DFT results

[r²SCAN+rVV10] Pb4AuFr3 (#115): average volume per atom = 46.1 Å^3/atom
[r²SCAN+U] FeBiO3 (#159): average volume per atom = 13.3 Å^3/atom; vs expt.: FeBiO3 (R3c): volume = 12.47 Å³/atom (295 K, diffraction)
[r2SCAN] V3CrAsSe3 (#156): energy advantage of parallel spin alignment over the best alternative arrangement = -170 meV per magnetic atom
[PBE+U] BiCrO3 (C2): computed Eg = 0.23 eV; vs expt.: BiCrO3 (monoclinic distorted perovskite, C2/c): band gap = 1.4 eV (powder, soft X-ray emission and absorption)
[r2SCAN] Mn2La2O3Se2 (#139): shear modulus = 45 GPa, Young modulus = 114 GPa
[PBE] Tm3Co4Ni3B2 (R3m): shear modulus = 75 GPa, Young modulus = 193 GPa
[PBE] Sn2Pt13Ir2Hf3 (#99): net magnetization = 0.00 μB/atom
[r²SCAN+rVV10] Si3B18As8S (P321): shear modulus = 46 GPa, Young modulus = 111 GPa
[r2SCAN] CuFeSr2P2F2 (#49): net magnetization = 0.00 μB/atom
[PBE] KV2O4 (C2/m): computed Eg = 0.00 eV
[r2SCAN] InCu4Ho (#216) (remark: 4f moments left out): net magnetization = 0.00 μB/atom
[PBE] Co5NaO8 (#166): ρ_calc = 5.34 g/cm³, E_compound − E_competing phases = 125 meV/atom, atomisation energy per atom = 4.67 eV atom⁻¹, total density of states (TDOS) at EF = 0.54 per eV per atom
[r2SCAN] V2MnSi6 (C222): shear modulus = 161.2 GPa, Young modulus = 374 GPa
[rev-vdW-DF2] HfSeBr2 (#12): net magnetization = 0.00 μB/atom
[r2SCAN] NaKO (#98): net magnetization = 0.00 μB/atom
[r2SCAN] Nb2Cd2O7 (#227): ρ_calc = 6.19 g/cm³, E_compound − E_competing phases = 13 meV/atom, atomisation energy per atom = 5.52 eV atom⁻¹; vs expt.: density = 6.28 g/cm³ (cubic, 298 K)